First-principles data

compound & space group & system & functional & remark & result & measured \\
\hline
GeHfSiO$_6$ & P2, No. 3 & - & GGA-PBE & - & density 3.750 g/cm³; mean distance to the nearest neighbour 1.706 Å; lattice constant a 5.365 Å; lattice constant b 6.150 Å; lattice constant c 5.666 Å; β of the conventional cell 117.3 ° & - \\
(110)-oriented CsCl-type CoGa surface & - & slab thickness = 8.2 Å & GGA-PBEsol & - & density of states within about 0.2 eV of the Fermi level 0.814 states/eV per atom & - \\
Bi$_2$S$_3$ (bismuth trisulfide) & - & bromine-on-sulfur substitution ($\mathrm{Br_{S}}$) (3-fold site) in a sheet, 1 out of 18 & LDA & doubtful & work function 4.51 eV & - \\
Sr2ScRuO6 & R-3 & - & PW91 & - & largest spin moment on one atom 1.730 μB & Sr2ScRuO6 (P21/c): ordered moment 1.97 μB (for Ru, 3 K, neutron powder diffraction) \\
ZnSiS$_3$ & - & 2D form & rSCAN & - & calculated band gap 0.00 eV & - \\
(010)-oriented Ge$_2$Sc$_2$SeTe$_4$ surface & Cm, No. 8 & slab thickness = 11.5 Å & r²SCAN & - & mean distance to the nearest neighbour 2.711 Å; distance between the film's outermost nuclei 9.569 Å; shortest distance between two atoms 2.554 Å & - \\
orthorhombic ordered In0.6Ga0.2Al0.2P(010) slab & Imm2 & film thickness 8.1 Å & r²SCAN & - & calculated band gap 1.42 eV & - \\
MoWSe$_3$Te & P3m1, No. 156 & - & PBE+D3(BJ) & - & lattice constant a 3.334 Å; lattice constant c 12.98 Å & - \\